Within r²SCAN, NaSiON in Pca21 is found to have a formation energy of -1.92 eV/atom.
Ba$_{2}$MnPoO$_{6}$ in Fm-3m, no. 225 was studied in r2SCAN with spin-orbit coupling in second variation, where its r2SCAN orbital moment on the atom with the largest magnetic moment equals -0.021 μB.
Within r²SCAN, Co$_{4}$ZnAl$_{3}$ in Im-3m, no. 229 is found to have a formation energy of -0.37 eV/atom.
Within PBE linear response, mean field, LuMnCo$_{4}$ in Cmmm, no. 65 (transition: Curie) is found to have a T$_{C}$^MFA (linear response) of 1334 K.
Within r²SCAN, LaCo$_{2}$Si$_{3}$ in Cmcm, no. 63 is found to have a formation energy of -0.60 eV/atom.
Within r²SCAN, Ti$_{2}$NbN$_{2}$ in I4/mmm, no. 139 is found to have a ρ of 6.28 g/cm^3, a cohesive energy per atom of 6.60 eV/atom and a DOS at E$_{F}$ of 0.67 per eV per atom.
antiperovskite Fe$_{3}$RhN was studied in r2SCAN+rVV10, where its magnetic moment per atom equals 1.92 μ_B/atom. Experimentally, it has a saturation moment per atom of 1.66 μB (powder, saturation magnetisation).
Within HSE06, Li2TiF6 in P42/mnm is found to have a formation energy of -3.40 eV/atom.
CrV$_{4}$O$_{6}$ in P1, no. 1 was studied in r2SCAN+U, where its formation energy equals -2.25 eV/atom.
KCu3S2 in C2/m was studied in HSE06, where its computed direct band gap equals 1.65 eV. Experimentally, it has a band gap of 1.46 eV (powder, UV-vis absorption).
Within r²SCAN, LiYSn in P6$_{3}$mc, no. 186 is found to have a formation energy of -0.77 eV/atom.
Within r2SCAN+U+rVV10, bunsenite (nickel oxide) is found to have a V/N of 9.1 Å³/atom. As measured, it has a volume of 9.12 Å³/atom (diffraction).
Within r2SCAN+rVV10, NaAcTl$_{2}$ in Fm-3m, no. 225 is found to have a ρ of 8.95 g/cm^3, a cohesive energy per atom of 2.79 eV/atom and a DOS at E$_{F}$ of 0.306 per eV per atom.
Within HSE06, calcium hafnate (CaHfO$_{3}$) in Imma, no. 74 is found to have a computed band gap of 5.66 eV.
defect chalcopyrite zinc aluminum telluride was studied in HSE06, where its computed direct band gap equals 2.57 eV.
Li2EuSn in Fm-3m was studied in r2SCAN+rVV10, where its bulk elastic modulus equals 37 GPa.
Within r²SCAN, lithium orthoniobate (Li$_{3}$NbO$_{4}$) in P2$_{1}$/m, no. 11 is found to have a formation energy of -2.60 eV/atom.
Within r2SCAN+rVV10, BiCdO$_{2}$Cl in P4mm, no. 99 is found to have a formation energy of -1.40 eV/atom.
BaMg$_{2}$(PO$_{4}$)$_{2}$ in R-3, no. 148 was studied in r²SCAN, where its computed band gap equals 6.41 eV.
Within r²SCAN, La12Ni2Sn3 in I4/mmm is found to have a ρ of 6.63 g/cm^3, an energy above the convex hull of competing phases of 64 meV/atom, a cohesive energy per atom of 4.31 eV/atom and a DOS at E$_{F}$ of 0.95 per eV per atom.
Within HSE06, RhVO4 in P21 is found to have a computed band gap of 1.38 eV.
Within an independent-particle absorption spectrum (r2SCAN, shifted to HSE06's gap), PdBr4 in P2/c (gap: HSE06, wavelength: 589, thickness: 500) is found to have a computed blueshift of the optical absorption onset from the electronic band gap of 0.29 eV, a variation of the optical absorption onset with polarisation of 0.11 eV, an abs. coeff. (589 nm) of 66.69 per μm, a maximum theoretical power conversion efficiency (PCE) of a solar absorber layer 500 nm thick of 24.2 %, a n at 589 nm of 3.96 and a refractive-index anisotropy at 589 nm of 1.601.
BiZnS$_{2}$Cl in Pnma, no. 62 was studied in r²SCAN, where its ρ equals 5.72 g/cm^3, its energy above the convex hull of competing phases equals 80 meV/atom and its cohesive energy per atom equals 2.97 eV/atom.
Within r²SCAN, Sr$_{2}$FeTiO$_{6}$ in P4/mmm, no. 123 is found to have a K of 177 GPa, a shear modulus G of 112 GPa and an E-modulus of 277 GPa.
α-sodium aluminate was studied in HSE06, where its computed band gap equals 6.90 eV.
GdThC$_{2}$Br in Cm, no. 8 was studied in r2SCAN+rVV10, where its V/N equals 19.9 Å³/atom.
Cs2SnGeBr6 in R3m was studied in r2SCAN+rVV10, where its magnetic moment per atom equals 0.00 μ_B/atom.
Within r²SCAN, AgIn in Pnma, no. 62 is found to have a ρ of 8.76 g/cm^3, an energy above the convex hull of competing phases of 34 meV/atom, a cohesive energy per atom of 2.66 eV/atom and a DOS at E$_{F}$ of 0.25 per eV per atom.
LiLaC$_{4}$ in C2, no. 5 was studied in r²SCAN, where its ρ equals 3.19 g/cm^3 and its cohesive energy per atom equals 5.86 eV/atom.
BiTaS$_{3}$ in Pma2, no. 28 was studied in r2SCAN+rVV10, where its magnetic moment per atom equals 0.00 μ_B/atom.
Within r2SCAN+rVV10, SrCrCl$_{4}$ in I4/mcm, no. 140 is found to have a formation energy of -2.17 eV/atom.
In$_{3}$PH$_{2}$Te$_{3}$ in P1, no. 1 was studied in r²SCAN, where its energy above the convex hull of competing phases equals 77 meV/atom.